Calculated properties

When K3InI4 in I4/mmm is calculated with SevenNet-0 (machine-learned potential), the mean atomic volume is 46.6 Å³/atom. We ran r2SCAN+SOC on SrPd2Zn in R-3m and found that its mean atomic volume is 21.7 Å³/atom. When Ca2SnSe3 in P-3m1 is calculated with optB88-vdW, the mean atomic volume is 27.3 Å³/atom. When MgAs4 in P21/c is calculated with GGA-PBEsol, the mean atomic volume is 23.0 Å³/atom. Experimentally, MgAs4 (P41212) has a volume of 22.91 Å³/atom (diffraction). We ran HSE06 on KCdF2Br in P4/mmm and found that its mean atomic volume is 22.2 Å³/atom. We ran HSE06 on In3AlSe6 in R3 and found that its mean atomic volume is 24.2 Å³/atom. We ran SCAN+rVV10 on SrPb2S3 in P-3m1 and found that its mean atomic volume is 26.7 Å³/atom. When Ti2Mo2Se5Te3 in P3m1 ((0001) biaxial strain, ε = +2%) is calculated with vdW-DF3-opt1, the mean atomic volume is 23.3 Å³/atom. We ran MACE-MPA-0 (machine-learned potential) on Sc2CaSnO6 in R3 and found that its mean atomic volume is 12.9 Å³/atom. We ran PET-MAD-S 1.6 (machine-learned potential) on RaSnCl6 in R-3 and found that its mean atomic volume is 27.7 Å³/atom. When MgCd2Te3 in Pm is calculated with GGA-PBEsol, the mean atomic volume is 33.9 Å³/atom. We ran LDA on monoclinic SiAs in C2/m (external pressure of 1.5 GPa) and found that its mean atomic volume is 20.5 Å³/atom. When Ga2SbAs in Cm is calculated with LDA, the mean atomic volume is 25.2 Å³/atom. We ran GGA-PBEsol on Ga4NP2As in Pmm2 and found that its mean atomic volume is 18.1 Å³/atom. When ZrIr2Ga in I4/mmm is calculated with MS1, the mean atomic volume is 15.6 Å³/atom. We ran GFN1-xTB (tight binding) on zinc-blende BeSe ((111) biaxial strain, ε = +2.4%) and found that its mean atomic volume is 17.7 Å³/atom. We ran r2SCAN+SOC on Cu2GeTe3 in Imm2 and found that its mean atomic volume is 26.9 Å³/atom. We ran optB88-vdW on ScAsO4 in I41/a and found that its mean atomic volume is 10.6 Å³/atom. We ran r2SCAN+rVV10 on PbO in P63mc and found that its mean atomic volume is 20.9 Å³/atom. Experiment gives PbO (P4/nmm) a volume of 19.65 Å³/atom (30 K, diffraction). We ran GGA-PBEsol on IrPdCuAl in F-43m (-0.5% uniaxial strain along [110]) and found that its mean atomic volume is 13.2 Å³/atom. We ran LDA on WNi2Au in P4/mmm and found that its mean atomic volume is 13.0 Å³/atom. When KBaSb in F-43m is calculated with PBEsol+D3(BJ), the mean atomic volume is 42.6 Å³/atom. We ran HISS+SOC on Sc4PdAg in Cmmm and found that its mean atomic volume is 21.6 Å³/atom. When MgBiSe2Br in C2/m is calculated with r²SCAN, the mean atomic volume is 26.8 Å³/atom. When La5ScIn2N2 in I4/mmm is calculated with r²SCAN, the mean atomic volume is 25.6 Å³/atom. When Pd4AgGaP in P4/mmm is calculated with HSE06, the mean atomic volume is 15.2 Å³/atom. We ran r2SCAN+D3(BJ)-ATM on Ta3W2Rh in P4/mmm and found that its mean atomic volume is 16.4 Å³/atom. When BaSrTe2 in P4/mmm (uniaxially strained by +2% along [001]) is calculated with r²SCAN, the mean atomic volume is 41.7 Å³/atom. We ran AFQMC on zinc-blende SrO in F-43m and found that its mean atomic volume is 21.8 Å³/atom. As measured, SrO (Fm-3m) has a volume of 17.19 Å³/atom (298 K, diffraction). When Sn5GeSi3C in Cm (external pressure of 1 GPa) is calculated with PET-MAD-S 1.6 (machine-learned potential), the mean atomic volume is 24.5 Å³/atom. We ran optB88-vdW on CO2 in R-3c (at 1 GPa) and found that its mean atomic volume is 12.8 Å³/atom. Experimentally, CO2 (Pa-3) at ambient pressure has a volume of 14.82 Å³/atom (150 K, diffraction). When CaLaIr2 in Fm-3m is calculated with HSE06, the mean atomic volume is 21.2 Å³/atom.